{"compound": "Nb6Mo5Pt", "space_group": "Immm", "method": "DFT (LDA)", "electronic density of states near the Fermi level (within about 0.4 eV) [states/eV per atom]": 0.622}
{"compound": "Ca2LaTaO6", "space_group": "R-3", "method": "SOGGA", "E_form [eV/atom]": -3.12}
{"compound": "RhAgNiAl5", "space_group": "P3m1", "system": "at 2 GPa", "method": "DFT-HSE06", "calculated electronic band gap [eV]": 0.00}
{"compound": "Pb4SnS4Te", "space_group": "I4mm", "system": "+0.5% uniaxial strain along [100]", "method": "DFT-PBEsol", "remark": "doubtful", "electron effective mass [m0]": 0.17}
{"compound": "SnSi4", "space_group": "I41/amd", "system": "on the lattice of GeSi4", "method": "PET-MAD-S 1.6 (machine-learned potential)", "arithmetic mean of the Voigt and Reuss shear moduli [GPa]": 42.22, "Young's modulus (Voigt–Reuss–Hill average) [GPa]": 112.9, "C11 [GPa]": 179.7, "C12 [GPa]": 72.00, "C13 [GPa]": 95.52, "C33 [GPa]": 155.3}
{"compound": "Ca2LuCo7P3", "space_group": "I-4m2", "method": "DFT-PBEsol", "min. optical phonon freq. at Γ (imag. as negative) [cm⁻¹]": 44.46}
{"compound": "V3IrRh", "space_group": "I4mm", "method": "PET-OMat-S (machine-learned potential)", "relative energy vs. Cmmm ordering [meV atom⁻¹]": 3.742}
{"compound": "FeCoPd4Pt10", "space_group": "C2/m", "method": "DFT-HSE06", "calculated electronic band gap [eV]": 0.00}
{"compound": "ZrCo5Al2", "space_group": "R-3m", "system": "on the lattice of VCo5Al2", "method": "DFT-PBEsol", "remark": "doubtful", "electronic density of states near the Fermi level (within about 0.2 eV) [states/eV per atom]": 1.061, "spin polarisation near the Fermi level [%]": -41.56, "maximum local spin moment [μB]": 1.522}
{"compound": "GaSc3N4", "space_group": "Imm2", "method": "DFT (LDA)", "V/N [Å^3/atom]": 12.4}
{"compound": "CoIn2TiO6", "space_group": "R3", "system": "+1.5% biaxial strain in the (0001) plane", "method": "PET-OMat-S (machine-learned potential)", "strain-induced change in total energy [meV atom⁻¹]": 5.250, "mean in-plane stress (negative in compression) [GPa]": 4.564}
{"compound": "LaSH", "space_group": "P-6m2", "method": "DFT-r2SCAN", "electron effective mass [m0]": 0.41}
{"compound": "C15 YNi2", "method": "PBEsol+SOC", "calculated electronic band gap [eV]": 0.00}
{"compound": "InBiS", "space_group": "C2/m", "method": "rev-vdW-DF2", "remark": "doubtful: the gap is so narrow that the bands may be inverted", "electron effective mass [m0]": 0.09}
{"compound": "Sb4SeS2", "space_group": "R-3m", "method": "DFT (LDA)", "K0 [GPa]": 52}
{"compound": "CdZn2Bi2", "space_group": "P-3m1", "method": "HSE12s", "calculated electronic band gap [eV]": 0.00}
{"compound": "TiAu4", "space_group": "Pnma", "system": "+1.5% biaxial strain in the (001) plane", "method": "MACE-MPA-0 (machine-learned potential)", "strain-induced change in total energy [meV atom⁻¹]": 5.136, "mean in-plane stress (negative in compression) [GPa]": 3.128}
{"compound": "Rh3AgCu2Al2", "space_group": "Pmmm", "system": "+1.6% uniaxial strain along [010]", "method": "DFT-HSE06", "calculated electronic band gap [eV]": 0.00}
{"compound": "MnPtSn", "space_group": "F-43m", "system": "on the lattice of UPtSn", "method": "DFT (LDA)", "net magnetic moment μ [μB per atom]": 1.34, "measured": "unstrained MnPtSn (C1b, F-43m): saturation moment per atom 1.17 μB"}
{"compound": "BaSrHfS4", "space_group": "Cmmm", "system": "-0.5% biaxial strain in the (001) plane", "method": "PET-MAD-S 1.6 (machine-learned potential)", "strain-induced change in total energy [meV atom⁻¹]": 0.443, "mean in-plane stress (negative in compression) [GPa]": -0.539}
{"compound": "2H-zinc sulfide", "method": "r2SCAN+D3(BJ)", "V/N [Å^3/atom]": 19.2, "measured": "volume 19.81 Å³/atom (diffraction)"}
{"compound": "InGa3Al4N8", "space_group": "P3m1", "method": "DFT-r2SCAN", "calculated electronic band gap [eV]": 1.75}
{"compound": "uranium antimonide", "space_group": "Fm-3m", "method": "DFT (LDA)", "net magnetic moment μ [μB per atom]": 1.26}
{"compound": "half-Heusler TiNiPb", "space_group": "F-43m", "method": "r2SCAN0", "V/N [Å^3/atom]": 17.5}
{"compound": "zinc germanium nitride", "space_group": "R3m", "method": "PBEsol+D3(BJ)", "V/N [Å^3/atom]": 11.4, "measured": "ZnGeN2 (Pna21): volume 11.40 Å³/atom (diffraction)"}
{"compound": "Mg3Co4Ga", "space_group": "P4/mmm", "method": "DFT-PBEsol", "K0 [GPa]": 116}
{"compound": "Mo3WTe8", "space_group": "Imm2", "system": "+1.5% biaxial strain in the (010) plane", "method": "rev-vdW-DF2", "direction-averaged hole mass mh (harmonic mean) [m0]": 1.317, "strain-induced change in total energy [meV atom⁻¹]": 5.071, "mean in-plane stress (negative in compression) [GPa]": 2.154}
{"compound": "B2PAs", "space_group": "I-42d", "method": "DFT-HSE06", "calculated minimum direct band gap [eV]": 2.078, "direction-averaged hole mass mh (harmonic mean) [m0]": 0.256}
{"compound": "IrGa", "space_group": "P21/c", "method": "r2SCAN+D3(BJ)", "remark": "doubtful: it includes the strain energy of another functional's geometry", "E_form [eV/atom]": -0.39, "measured": "IrGa (Pm-3m): formation enthalpy -86.6 kJ/mol, or -0.4488 eV/atom (298 K, direct synthesis calorimetry)"}
{"compound": "Hg3AsCl3", "space_group": "Pm", "method": "DFT-PBEsol", "direction-averaged hole mass mh (harmonic mean) [m0]": 0.100}
{"compound": "hexaindium heptasulfide", "space_group": "P21/m", "system": "+1.5% biaxial strain in the (001) plane", "method": "BLYP", "calculated electronic band gap [eV]": 0.46, "measured": "unstrained In6S7 (P21/m): band gap 0.75 eV (intrinsic dark conductivity)"}
{"compound": "Ca2Au2Cu3", "space_group": "C2/m", "system": "+2.4% uniaxial strain along [001]", "method": "BEEF-vdW", "calculated electronic band gap [eV]": 0.00}